Relaxed structures from a DFT study of interstitial W in Sb2Se3 (Pnma)

They can include metastable forms and reference structures, such as a clean host or a free molecule. Learned potentials proposed many of the starting structures, and made any amorphous part.

A periodic cell (Sb24Se36W, charge -2, net moment 2 μB), relaxed in DD-RSH-CAM:
61
Lattice="0 0 -11.609 0 -11.9659 0 -12.0115 0 0" pbc="T T T"
Sb -4.353 -4.938 -11.256
Sb -4.269 -8.915 -11.1
W -6.212 -2.357 -11.101
Se -10.437 -8.963 -10.935
Se -10.524 -5.062 -10.88
Se -10.566 -0.997 -10.893
Se -6.699 -4.821 -10.2
Se -6.624 -9.018 -10.108
Se -3.887 -2.805 -9.658
Se -3.563 -11.092 -9.555
Sb -11.693 -10.909 -9.575
Sb -11.719 -7.062 -9.608
Sb -11.747 -3.038 -9.581
Se -3.432 -6.96 -9.431
Se -7.154 -1.163 -9.072
Se -9.572 -10.899 -7.989
Se -9.57 -7.002 -8.011
Se -9.611 -3.05 -8.008
Sb -5.639 -11.04 -7.875
Sb -5.495 -6.983 -7.685
Sb -5.756 -3.007 -7.575
Se -0.648 -0.965 -7.28
Se -0.66 -8.946 -7.17
Se -0.686 -4.982 -7.229
Se -4.346 -8.94 -6.428
Se -4.429 -1.008 -6.426
Se -4.287 -5.073 -6.32
Sb -10.272 -8.945 -6.166
Sb -10.31 -5.032 -6.225
Sb -10.291 -0.985 -6.244
Se -7.548 -11.005 -5.255
Sb -1.731 -10.865 -5.297
Se -7.519 -6.956 -5.284
Sb -1.763 -6.931 -5.316
Sb -1.727 -2.953 -5.303
Se -7.505 -3.071 -5.222
Se -11.359 -10.975 -4.284
Se -11.373 -6.963 -4.273
Se -11.351 -2.959 -4.305
Sb -6.504 -8.986 -3.881
Sb -6.301 -5.021 -3.812
Sb -6.307 -1.058 -3.815
Se -2.427 -8.94 -3.479
Se -2.417 -4.938 -3.496
Se -2.446 -0.951 -3.514
Se -8.664 -1.007 -2.51
Se -8.579 -9.034 -2.279
Se -8.535 -5.042 -2.349
Sb -0.215 -8.872 -1.982
Sb -0.239 -4.923 -1.953
Sb -0.292 -0.939 -1.958
Se -5.326 -10.949 -1.797
Se -5.224 -2.971 -1.822
Se -5.406 -7.027 -1.568
Sb -8.65 -2.965 -0.692
Se -1.391 -10.843 -0.645
Sb -7.783 -7.201 -0.564
Se -1.454 -6.918 -0.635
Se -1.464 -2.962 -0.618
Sb -7.341 -11.878 -0.316
Sb -4.062 -0.799 -0.147

A periodic cell (Sb24Se36W, charge -3, net moment 1 μB), relaxed in DD-RSH-CAM:
61
Lattice="0 0 -11.609 0 -11.9659 0 -12.0115 0 0" pbc="T T T"
Sb -4.366 -4.839 -11.237
Sb -4.265 -8.866 -11.069
W -6.156 -2.359 -11.146
Se -10.44 -8.97 -10.935
Se -10.534 -5.06 -10.871
Se -10.556 -0.999 -10.878
Se -6.712 -4.772 -10.172
Se -6.62 -9.03 -10.102
Se -3.547 -11.098 -9.554
Sb -11.71 -10.913 -9.583
Sb -11.746 -7.069 -9.619
Sb -11.762 -3.041 -9.572
Se -3.885 -2.769 -9.605
Se -3.42 -6.963 -9.406
Se -7.117 -1.118 -9.116
Se -9.598 -10.885 -7.995
Se -9.597 -7.004 -8.025
Se -9.613 -3.042 -8.021
Sb -5.634 -11.148 -7.945
Sb -5.506 -6.978 -7.623
Sb -5.729 -3.054 -7.554
Se -0.649 -0.969 -7.279
Se -0.666 -8.95 -7.156
Se -0.679 -4.986 -7.246
Se -4.447 -1.046 -6.374
Se -4.318 -8.821 -6.312
Se -4.277 -5.005 -6.334
Sb -10.286 -0.974 -6.253
Sb -10.25 -8.917 -6.156
Sb -10.307 -5.03 -6.23
Se -7.553 -7.03 -5.358
Se -7.587 -10.987 -5.275
Sb -1.729 -10.892 -5.302
Sb -1.773 -7.003 -5.348
Sb -1.732 -2.993 -5.311
Se -7.538 -3.105 -5.24
Se -11.36 -10.989 -4.289
Se -11.367 -6.952 -4.283
Se -11.352 -2.969 -4.318
Sb -6.502 -8.967 -3.954
Sb -6.374 -1.063 -3.815
Sb -6.348 -4.945 -3.687
Se -2.391 -8.949 -3.485
Se -2.423 -4.955 -3.51
Se -2.431 -0.97 -3.522
Se -8.707 -1.023 -2.483
Se -8.568 -9.018 -2.28
Se -8.552 -5.065 -2.306
Sb -0.167 -8.867 -1.994
Sb -0.265 -4.932 -1.969
Sb -0.288 -0.941 -1.965
Se -5.3 -10.99 -1.856
Se -5.25 -2.986 -1.93
Se -5.388 -7.005 -1.526
Se -1.376 -10.835 -0.67
Se -1.459 -6.938 -0.653
Sb -7.772 -7.222 -0.559
Se -1.481 -2.964 -0.62
Sb -8.574 -2.937 -0.61
Sb -7.293 -11.9 -0.313
Sb -4.059 -0.792 -0.155

A periodic cell (Sb24Se36W, charge -4), relaxed in DD-RSH-CAM:
61
Lattice="0 0 -11.609 0 -11.9659 0 -12.0115 0 0" pbc="T T T"
Sb -4.191 -4.971 -11.254
Sb -4.258 -8.95 -11.152
Se -10.367 -4.999 -11.156
Sb -4.299 -1.045 -11.204
Se -10.375 -8.935 -11.068
Se -10.266 -1.183 -11.089
Se -6.648 -4.979 -10.21
Se -6.689 -1.017 -10.174
Se -6.643 -8.975 -10.141
Sb -11.635 -11.026 -9.786
Sb -11.437 -3.078 -9.727
Sb -11.67 -7.143 -9.603
Se -3.588 -11.025 -9.39
Se -3.565 -6.919 -9.392
Se -3.548 -2.981 -9.385
Se -1.05 -9.199 -8.283
Se -9.366 -3.114 -8.088
Se -9.733 -10.733 -7.878
Se -9.625 -7.068 -7.891
Sb -5.713 -10.94 -7.817
Sb -5.703 -6.889 -7.798
Sb -5.721 -2.987 -7.842
Se -0.594 -0.783 -7.519
Se -0.628 -5.019 -7.229
Se -4.512 -8.905 -6.509
Se -4.462 -4.908 -6.512
Se -4.536 -0.99 -6.519
W -0.019 -10.408 -6.259
Sb -10.235 -4.872 -6.349
Sb -10.422 -0.687 -6.085
Sb -9.984 -8.789 -5.723
Sb -1.179 -7.946 -5.517
Sb -1.751 -3.259 -5.341
Se -7.494 -11.02 -5.155
Sb -2.468 -10.934 -5.218
Se -7.366 -6.937 -5.134
Se -7.477 -3.039 -5.143
Se -11.429 -2.877 -4.337
Se -11.211 -6.985 -4.022
Sb -6.298 -9.008 -3.797
Sb -6.212 -4.956 -3.783
Sb -6.312 -1.04 -3.815
Se -11.302 -10.791 -3.725
Se -2.535 -5.044 -3.618
Se -2.554 -0.999 -3.489
Se -2.646 -8.985 -3.38
Se -8.452 -8.95 -2.271
Se -8.434 -5.007 -2.304
Se -8.47 -1.014 -2.279
Sb -0.377 -0.898 -2.063
Sb -0.346 -8.992 -2.021
Sb -0.534 -4.897 -1.877
Se -5.361 -10.955 -1.511
Se -5.325 -6.99 -1.504
Se -5.373 -2.981 -1.504
Sb -7.75 -10.999 -0.502
Se -1.502 -10.963 -0.523
Sb -7.722 -6.933 -0.454
Se -1.696 -6.746 -0.471
Se -1.593 -2.945 -0.49
Sb -7.801 -3.054 -0.419

A periodic cell (Sb24Se36W, charge +2), relaxed in DD-RSH-CAM:
61
Lattice="0 0 -11.609 0 -11.9659 0 -12.0115 0 0" pbc="T T T"
Sb -4.199 -9.007 -11.253
Sb -4.262 -4.982 -11.241
Sb -4.265 -1.016 -11.239
Se -10.573 -1.068 -10.969
Se -10.66 -5 -10.921
Se -10.28 -9.021 -10.564
Se -6.557 -9.001 -10.184
Se -6.614 -4.993 -10.167
Se -6.59 -1.077 -10.121
Sb -11.907 -3.007 -9.798
Sb -11.759 -11.064 -9.545
Se -3.45 -10.997 -9.43
Se -3.453 -7.008 -9.442
Se -3.448 -3.022 -9.405
Sb -11.751 -6.994 -9.334
Se -9.631 -11.051 -7.995
Sb -5.658 -11.032 -7.976
Sb -5.642 -6.936 -7.951
Se -9.676 -3.001 -8.012
Se -9.583 -6.965 -7.904
Sb -5.555 -2.974 -7.846
Se -0.707 -9.012 -7.276
Se -0.691 -5.021 -7.267
Se -0.753 -0.936 -7.165
Se -4.567 -8.977 -6.573
Se -4.489 -5.025 -6.459
Se -4.491 -0.946 -6.453
Sb -10.323 -1.115 -6.261
Sb -10.309 -4.878 -6.205
Sb -10.383 -9.007 -6.14
Sb -1.917 -6.799 -5.533
Se -7.626 -11.059 -5.296
Sb -1.822 -11.1 -5.309
Sb -1.867 -2.951 -5.278
Se -7.589 -7.052 -5.241
Se -7.552 -3.079 -5.22
Se -11.458 -3.03 -4.352
Sb -6.257 -9.072 -4.26
Se -11.718 -7.251 -4.205
Se -11.577 -10.774 -3.991
Sb -6.381 -5.061 -3.855
Sb -6.447 -1.059 -3.875
Se -2.973 -8.787 -3.658
Se -2.556 -4.971 -3.549
Se -2.526 -1.055 -3.477
W -0.924 -9.115 -2.58
Se -8.325 -9.069 -2.255
Se -8.524 -5.047 -2.278
Se -8.569 -1.021 -2.264
Sb -0.399 -4.978 -1.941
Sb -0.284 -1.067 -1.92
Se -5.248 -6.973 -1.551
Se -5.39 -3.015 -1.57
Se -5.326 -11.034 -1.515
Sb -10.754 -7.981 -1.308
Se -1.279 -10.796 -0.864
Se -1.353 -7.272 -0.801
Sb -7.77 -3.056 -0.554
Se -1.617 -2.987 -0.586
Sb -7.677 -11.036 -0.462
Sb -7.596 -7.019 -0.489

A periodic cell (Sb24Se36W, charge +2, net moment 2 μB), relaxed in DD-RSH-CAM with forces of up to 0.11 eV/Å left:
61
Lattice="0 0 -11.609 0 -11.9659 0 -12.0115 0 0" pbc="T T T"
Sb -4.201 -9.002 -11.259
Sb -4.232 -4.983 -11.245
Sb -4.257 -1.01 -11.235
Se -10.526 -1.082 -10.975
Se -10.622 -5.001 -10.877
Se -10.282 -9.015 -10.528
Se -6.555 -8.999 -10.176
Se -6.59 -4.987 -10.169
Se -6.589 -1.06 -10.122
Sb -11.866 -3.004 -9.767
Sb -11.734 -11.092 -9.589
Se -3.456 -10.987 -9.422
Se -3.457 -7.012 -9.435
Se -3.453 -3.015 -9.406
Sb -11.788 -6.931 -9.331
Se -9.626 -11.048 -8
Sb -5.658 -11.035 -7.966
Se -9.652 -2.989 -7.999
Se -9.598 -6.971 -7.902
Sb -5.648 -6.921 -7.946
Sb -5.575 -2.983 -7.853
Se -0.728 -9.019 -7.303
Se -0.685 -5.017 -7.277
Se -0.759 -0.96 -7.185
Se -4.569 -8.962 -6.553
Se -4.497 -5.01 -6.471
Se -4.506 -0.962 -6.458
Sb -10.343 -1.086 -6.271
Sb -10.403 -8.989 -6.177
Sb -10.334 -4.888 -6.208
Sb -1.975 -6.934 -5.524
Sb -1.917 -11.067 -5.37
Se -7.611 -11.035 -5.275
Sb -1.88 -2.972 -5.291
Se -7.59 -7.05 -5.226
Se -7.555 -3.066 -5.21
Se -11.497 -3.028 -4.315
Sb -6.239 -9.049 -4.227
Se -11.724 -7.254 -4.223
Se -11.63 -10.846 -4.093
Sb -6.447 -1.049 -3.871
Sb -6.391 -5.05 -3.85
Se -2.824 -8.843 -3.697
Se -2.589 -5.016 -3.572
Se -2.566 -1.036 -3.508
W -0.721 -9.177 -2.526
Se -8.515 -5.04 -2.259
Se -8.562 -1.02 -2.254
Se -8.354 -9.048 -2.227
Sb -0.444 -5.014 -2.006
Sb -0.322 -1.041 -1.989
Se -5.237 -6.982 -1.552
Se -5.374 -3.011 -1.557
Se -5.345 -11.019 -1.505
Sb -10.711 -7.906 -1.24
Se -1.347 -10.853 -0.83
Se -1.387 -7.214 -0.765
Se -1.576 -2.986 -0.615
Sb -7.564 -7 -0.46
Sb -7.753 -3.044 -0.54
Sb -7.696 -11.027 -0.449

A periodic cell (Sb24Se36W, net moment 2 μB), relaxed in DD-RSH-CAM:
61
Lattice="0 0 -11.609 0 -11.9659 0 -12.0115 0 0" pbc="T T T"
Sb -4.293 -8.942 -11.284
Sb -4.274 -4.928 -11.284
Sb -4.298 -0.942 -11.287
Se -10.583 -9.021 -10.94
Se -10.582 -1.091 -10.915
Se -10.467 -5.021 -10.834
Se -6.664 -8.964 -10.269
Se -6.662 -5.005 -10.227
Se -6.653 -1.001 -10.237
Sb -11.788 -10.985 -9.583
Se -3.528 -10.952 -9.498
Se -3.518 -6.993 -9.474
Se -3.506 -2.977 -9.484
Sb -11.751 -7.118 -9.442
Sb -11.788 -3.028 -9.436
Se -9.587 -10.979 -8.107
Se -9.556 -6.998 -8.062
Se -9.567 -3.01 -8.038
Sb -5.698 -10.888 -7.912
Sb -5.66 -6.969 -7.92
Sb -5.649 -2.978 -7.912
Se -0.683 -8.94 -7.339
Se -0.673 -1.032 -7.321
Se -0.633 -4.907 -7.122
Se -4.49 -5.001 -6.572
Se -4.525 -0.897 -6.614
Se -4.494 -8.946 -6.54
Sb -10.326 -8.929 -6.279
Sb -10.303 -0.957 -6.315
Sb -10.267 -4.961 -6.083
Sb -2.076 -2.86 -5.43
Se -7.551 -11.026 -5.289
Se -7.565 -7.024 -5.275
Sb -1.726 -6.772 -5.276
Se -7.429 -3.034 -5.332
Sb -1.88 -10.937 -5.208
Se -11.452 -10.951 -4.412
Se -11.343 -6.987 -4.343
Se -10.729 -2.987 -4.131
Sb -6.283 -1.023 -4
Sb -6.421 -9.011 -3.92
Sb -6.364 -5.044 -3.927
Se -2.495 -8.935 -3.532
Se -2.435 -4.766 -3.504
Se -2.695 -1.016 -3.494
W -0.802 -2.676 -3.011
Se -8.443 -1.018 -2.36
Se -8.565 -9.002 -2.34
Se -8.518 -5.01 -2.334
Sb -0.352 -8.999 -1.876
Sb -11.513 -0.432 -1.794
Se -5.403 -10.977 -1.6
Se -5.385 -6.989 -1.63
Se -5.368 -3.014 -1.606
Sb -0.043 -5.083 -1.404
Se -1.514 -11.014 -0.689
Sb -7.779 -10.996 -0.57
Se -1.6 -7.036 -0.615
Se -1.553 -3.162 -0.57
Sb -7.726 -7.006 -0.543
Sb -7.726 -3.027 -0.548

A periodic cell (Sb24Se36W, charge -4, net moment 2 μB), relaxed in DD-RSH-CAM with forces of up to 0.10 eV/Å left:
61
Lattice="0 0 -11.609 0 -11.9659 0 -12.0115 0 0" pbc="T T T"
Sb -4.233 -8.962 -11.162
Sb -4.201 -4.99 -11.249
Sb -4.268 -1.04 -11.243
Se -10.388 -8.853 -11.075
Se -10.382 -5.089 -11.059
Se -10.241 -1.298 -11.124
Se -6.624 -8.98 -10.151
Se -6.635 -4.98 -10.191
Se -6.648 -1.012 -10.172
Sb -11.471 -10.936 -9.706
Sb -11.706 -7.05 -9.668
Sb -11.409 -3.102 -9.691
Se -3.58 -11.015 -9.403
Se -3.555 -6.939 -9.389
Se -3.514 -2.99 -9.401
Se -0.972 -9.262 -8.256
Se -9.207 -10.786 -8.221
Se -9.347 -3.165 -8.051
Sb -5.74 -10.943 -7.883
Se -9.697 -7.077 -7.893
Sb -5.685 -2.999 -7.876
Sb -5.718 -6.87 -7.819
Se -0.62 -0.701 -7.41
Se -0.647 -4.995 -7.204
Se -4.587 -8.887 -6.505
Se -4.471 -4.926 -6.502
Se -4.567 -0.984 -6.52
Sb -10.276 -4.856 -6.253
Sb -10.307 -0.41 -6.328
W -0.353 -10.449 -6.071
Sb -10.027 -9.012 -6.027
Sb -1.354 -7.897 -5.417
Sb -1.694 -3.202 -5.353
Se -7.455 -6.969 -5.155
Se -7.487 -3.041 -5.158
Se -7.51 -11.037 -5.135
Sb -2.819 -10.925 -4.905
Se -11.38 -2.858 -4.359
Se -11.241 -7.083 -4.107
Sb -6.291 -9.021 -3.87
Sb -6.267 -4.99 -3.825
Sb -6.278 -1.051 -3.841
Se -11.406 -10.827 -3.71
Se -2.521 -4.985 -3.621
Se -2.625 -1.056 -3.326
Se -2.703 -8.885 -3.204
Se -8.435 -8.963 -2.275
Se -8.462 -4.999 -2.302
Se -8.438 -1.013 -2.276
Sb -0.306 -8.975 -2.005
Sb -0.493 -4.905 -1.979
Sb -0.369 -0.939 -1.953
Se -5.351 -10.967 -1.507
Se -5.323 -6.99 -1.515
Se -5.336 -2.989 -1.516
Sb -7.734 -10.978 -0.489
Se -1.418 -10.953 -0.457
Sb -7.707 -6.93 -0.484
Se -1.673 -6.71 -0.515
Se -1.545 -2.97 -0.492
Sb -7.755 -2.997 -0.444

A periodic cell (Sb24Se36W), relaxed in DD-RSH-CAM:
61
Lattice="0 0 -11.609 0 -11.9659 0 -12.0115 0 0" pbc="T T T"
Sb -4.058 -1.202 -11.282
Sb -4.309 -9.162 -11.175
Sb -4.119 -5.028 -11.101
Se -10.624 -1.021 -11.097
Se -10.452 -9.027 -10.991
Se -10.455 -5.003 -11.029
Se -6.565 -5.038 -10.29
Se -6.694 -8.997 -10.195
Sb -11.751 -3.041 -9.758
Se -7.46 -1.015 -9.782
Sb -11.692 -10.983 -9.664
Sb -11.608 -7.003 -9.651
Se -3.452 -7.03 -9.359
Se -3.581 -11.171 -9.308
Se -3.413 -2.981 -9.331
W -5.4 -1.306 -8.903
Se -9.563 -10.961 -8.082
Se -9.479 -6.97 -8.081
Se -9.642 -2.962 -8.114
Sb -6.514 -3.566 -7.661
Sb -5.719 -10.897 -7.576
Sb -5.504 -6.927 -7.647
Se -0.629 -8.951 -7.361
Se -0.634 -4.972 -7.371
Se -0.667 -0.972 -7.311
Se -4.488 -4.797 -6.521
Se -4.428 -0.891 -6.479
Sb -10.301 -8.946 -6.265
Sb -10.295 -4.984 -6.313
Sb -10.299 -0.964 -6.285
Se -4.29 -8.555 -6.086
Sb -1.732 -11.004 -5.443
Sb -1.722 -7.04 -5.373
Sb -1.728 -3.016 -5.428
Se -7.488 -10.961 -5.221
Se -7.509 -6.989 -5.092
Se -7.494 -2.966 -5.148
Se -11.356 -10.959 -4.394
Se -11.281 -6.979 -4.386
Se -11.375 -2.985 -4.378
Sb -6.195 -8.948 -3.876
Sb -6.259 -0.944 -3.872
Sb -6.228 -5.041 -3.84
Se -2.395 -8.947 -3.563
Se -2.459 -4.996 -3.612
Se -2.494 -0.984 -3.645
Se -8.483 -9.001 -2.307
Se -8.428 -4.954 -2.304
Se -8.434 -1.014 -2.336
Sb -0.286 -4.991 -2.086
Sb -0.267 -8.919 -2.004
Sb -0.35 -0.937 -2.047
Se -5.301 -7.031 -1.561
Se -5.25 -2.979 -1.519
Se -5.344 -11.049 -1.418
Se -1.477 -2.999 -0.78
Se -1.517 -10.864 -0.712
Se -1.462 -6.931 -0.673
Sb -7.784 -10.891 -0.572
Sb -7.665 -3.074 -0.585
Sb -7.652 -7.048 -0.453

A periodic cell (Sb24Se36W, charge -1, atomic moments summing to 0.8 μB), relaxed in r2SCAN+rVV10:
61
Lattice="0 0 -11.609 0 -11.9659 0 -12.0115 0 0" pbc="T T T"
Se -10.524 -9.033 -11.066
Sb -4.241 -8.986 -11.113
Se -10.517 -5.012 -11.072
Sb -4.269 -5.041 -11.102
Sb -4.266 -1.011 -11.104
Se -10.53 -0.986 -10.989
Se -6.655 -9.003 -10.071
Se -6.649 -4.987 -10.064
Se -6.661 -1.039 -10.085
Sb -11.788 -3.022 -9.702
Sb -11.746 -10.974 -9.563
Sb -11.595 -7.011 -9.645
Se -3.532 -10.994 -9.286
Se -3.511 -6.996 -9.283
Se -3.519 -3.016 -9.31
Se -9.399 -3.047 -8.377
Se -9.48 -10.894 -8.166
Se -9.475 -6.92 -8.111
Sb -5.738 -10.967 -7.755
Sb -5.757 -7.008 -7.789
Sb -5.703 -2.985 -7.753
Se -0.761 -5.012 -7.566
Se -0.798 -1.059 -7.544
Se -0.615 -8.934 -7.337
Sb -9.342 -1.089 -6.555
Se -4.539 -8.971 -6.418
Sb -10.207 -8.757 -6.367
Se -4.582 -5.043 -6.423
Se -4.544 -0.954 -6.385
Sb -10.66 -4.114 -6.163
Sb -1.93 -3.143 -5.891
Sb -1.75 -10.889 -5.393
Sb -1.737 -6.98 -5.295
W -11.749 -1.607 -5.294
Se -7.523 -10.994 -5.106
Se -7.589 -7.066 -5.149
Se -7.484 -3.097 -5.133
Se -11.31 -11.142 -4.504
Se -11.38 -6.904 -4.293
Sb -6.318 -8.984 -3.812
Sb -6.337 -5.112 -3.792
Se -2.044 -1.115 -3.831
Sb -6.287 -1.04 -3.795
Se -2.468 -4.867 -3.684
Se -2.541 -8.974 -3.576
Se -10.84 -2.806 -3.375
Se -8.493 -8.99 -2.214
Se -8.483 -5.084 -2.198
Se -8.451 -0.959 -2.207
Sb -0.354 -4.9 -2.07
Sb -0.393 -8.935 -1.864
Sb -0.192 -0.868 -1.712
Se -5.314 -10.97 -1.455
Se -5.35 -3.029 -1.487
Se -5.349 -7.009 -1.379
Se -1.629 -6.989 -0.661
Se -1.578 -2.868 -0.66
Se -1.687 -10.846 -0.534
Sb -7.703 -10.965 -0.414
Sb -7.756 -7.041 -0.368
Sb -7.73 -3.036 -0.444

A periodic cell (Sb24Se36W, charge -3, atomic moments summing to 0.8 μB), relaxed in r2SCAN+rVV10:
61
Lattice="0 0 -11.609 0 -11.9659 0 -12.0115 0 0" pbc="T T T"
Sb -4.206 -4.917 -11.235
Sb -4.315 -1.009 -11.179
Sb -4.261 -8.931 -11.137
Se -10.349 -4.892 -11.083
Se -10.31 -1.094 -11.092
Se -10.425 -9.096 -11.01
Se -6.668 -4.97 -10.228
Se -6.662 -8.956 -10.113
Se -6.709 -1.003 -10.136
Sb -11.777 -11.088 -9.882
Sb -11.579 -3.031 -9.783
Sb -11.678 -7.154 -9.533
Se -3.571 -11.014 -9.365
Se -3.551 -6.89 -9.379
Se -3.544 -2.986 -9.367
Se -1.106 -9.134 -8.27
Se -9.456 -2.99 -8.045
Se -9.851 -10.798 -7.893
Se -9.567 -7.094 -7.929
Sb -5.756 -10.943 -7.819
Sb -5.718 -6.866 -7.8
Sb -5.741 -2.997 -7.795
Se -0.631 -5.057 -7.297
Se -0.73 -0.812 -7.243
Se -4.538 -8.888 -6.501
Se -4.438 -4.917 -6.473
Se -4.523 -0.995 -6.51
Sb -10.256 -4.886 -6.353
W -0.139 -10.375 -6.273
Sb -10.375 -0.815 -6.165
Sb -10.031 -8.813 -5.737
Sb -1.25 -7.892 -5.505
Sb -1.778 -3.231 -5.258
Se -7.494 -11.018 -5.186
Sb -2.575 -10.871 -5.169
Se -7.49 -3.015 -5.159
Se -7.41 -6.918 -5.142
Se -11.397 -2.978 -4.283
Se -11.213 -6.992 -4.016
Se -11.253 -10.909 -3.851
Sb -6.292 -8.995 -3.83
Sb -6.2 -4.95 -3.804
Sb -6.287 -1.023 -3.826
Se -2.537 -5.056 -3.537
Se -2.538 -1.032 -3.482
Se -2.638 -8.946 -3.298
Se -8.485 -8.96 -2.295
Se -8.461 -4.989 -2.319
Se -8.489 -1.002 -2.307
Sb -0.316 -0.918 -2.104
Sb -0.283 -8.982 -1.975
Sb -0.461 -4.954 -1.873
Se -5.345 -10.945 -1.51
Se -5.342 -6.993 -1.526
Se -5.361 -2.969 -1.51
Se -1.531 -10.977 -0.582
Sb -7.763 -10.991 -0.511
Sb -7.728 -6.939 -0.483
Se -1.596 -6.917 -0.507
Se -1.557 -3.015 -0.477
Sb -7.814 -3.05 -0.448
